Within GGA-PBE, vacancy-ordered double perovskite Rb2WCl6 (Fm-3m) is found to have a cell volume per atom of 29.4 Å3/atom. Measurements on it find a volume of 27.42 Å³/atom (293 K, diffraction).
Within GGA-PBEsol, PVO$_4$ (Cmmm, #65) is found to have a cell volume per atom of 8.6 Å3/atom. Experimentally, PVO4 (Cmcm) has a volume of 10.65 Å³/atom (diffraction).
FeLi$_2$O$_3$ (C2/m, #12) (-1% equibiaxial strain in (001)) was studied in GGA-PBEsol, where its cell volume per atom equals 7.8 Å3/atom.
Within SevenNet-0 (machine-learned potential), Re$_2$YSiC (Cmcm, #63) ([001] axis strained uniaxially by +1.5%) is found to have a cell volume per atom of 15.8 Å3/atom.
Within GGA-PBEsol, Ni$_2$Pd (P$\bar{3}$m1, #164) ([0001] axis strained uniaxially by +2%) is found to have a cell volume per atom of 12.2 Å3/atom.
WHfO$_5$ (Pmn2$_1$, #31) was studied in GGA-PBEsol, where its cell volume per atom equals 14.1 Å3/atom.
ordered Ge$_{0.5}$Sn$_{0.5}$Pb$_2$C$_2$ (Imm2, #44) was studied in MACE-MPA-0 (machine-learned potential), where its cell volume per atom equals 20.4 Å3/atom.
Within WC, alpha-GeTe (+3% equibiaxial strain in (0001)) is found to have a cell volume per atom of 28.0 Å3/atom. As measured, unstrained GeTe (Fm-3m) has a volume of 27.16 Å³/atom (diffraction).
SnGe3S4 (Pm) (-0.5% uniaxial strain along [100]) was studied in PET-OMAD-S (machine-learned potential), where its cell volume per atom equals 20.7 Å3/atom.
ordered AgIn$_{0.5}$Al$_{0.5}$Se$_2$ (C2, #5) was studied in GGA-PBEsol, where its cell volume per atom equals 25.7 Å3/atom.
Bi$_2$GaScO$_6$ (R3, #146) ([11$\bar{2}$0] axis strained uniaxially by +0.8%) was studied in CHGNet 0.3.0 (machine-learned potential), where its cell volume per atom equals 13.2 Å3/atom.
HfNbO4 (P21/c) was studied in SevenNet-l3i5 (machine-learned potential), where its cell volume per atom equals 12.6 Å3/atom.
InB2PAs2 (P3m1) was studied in MACE-MPA-0 (machine-learned potential), where its cell volume per atom equals 17.2 Å3/atom.
Within MACE-MPA-0 (machine-learned potential), PbLi$_2$Si (P6$_3$/mmc, #194) is found to have a cell volume per atom of 22.9 Å3/atom.
Within GGA-PBE, Co$_7$Hf$_4$Ge$_6$ (Im$\bar{3}$m, #229) is found to have a cell volume per atom of 14.2 Å3/atom.
vacancy-ordered double perovskite Cs2WCl6 (Fm-3m) was studied in GGA-PBEsol (remark: doubtful), where its cell volume per atom equals 29.5 Å3/atom. When it is measured, the volume is 29.87 Å³/atom (293 K, diffraction).
ordered Sn$_{0.1}$Si$_{0.4}$Ge$_{0.5}$ (I$\bar{4}$m2, #119) (-2.4% equibiaxial strain in (001)) was studied in GFN1-xTB (tight binding), where its cell volume per atom equals 23.4 Å3/atom.
Within r²SCAN, Pb4C3Ge (P-4m2) (at 6 GPa) is found to have a cell volume per atom of 20.3 Å3/atom.
ordered Hf$_{0.25}$Ti$_{0.75}$O$_2$ (C222, #21) (-3% equibiaxial strain in (100)) was studied in CHGNet 0.3.0 (machine-learned potential), where its cell volume per atom equals 12.0 Å3/atom.
beta-Si3N4 (P63/m) (+1% biaxial strain in the (11-20) plane) was studied in GGA-PBEsol, where its cell volume per atom equals 10.6 Å3/atom. In the lab, unstrained Si3N4 (P63/m) shows a volume of 10.39 Å³/atom (150 K, diffraction).
L12 TaIr3 (Pm-3m) was studied in r²SCAN, where its cell volume per atom equals 14.9 Å3/atom. When it is measured, the volume is 14.70 Å³/atom (diffraction).
Within r²SCAN, Al3NAs2 (P3m1) is found to have a cell volume per atom of 18.3 Å3/atom.
ZrHf$_5$N$_6$ (P$\bar{6}$m2, #187) (-2% equibiaxial strain in (0001)) was studied in r²SCAN, where its cell volume per atom equals 11.2 Å3/atom.
Cd$_3$Y (Fm$\bar{3}$m, #225) (pressurized to 4 GPa) was studied in optB88-vdW, where its cell volume per atom equals 22.1 Å3/atom. Experimentally, Cd3Y (Fm-3m) at ambient pressure has a volume of 25.45 Å³/atom (diffraction).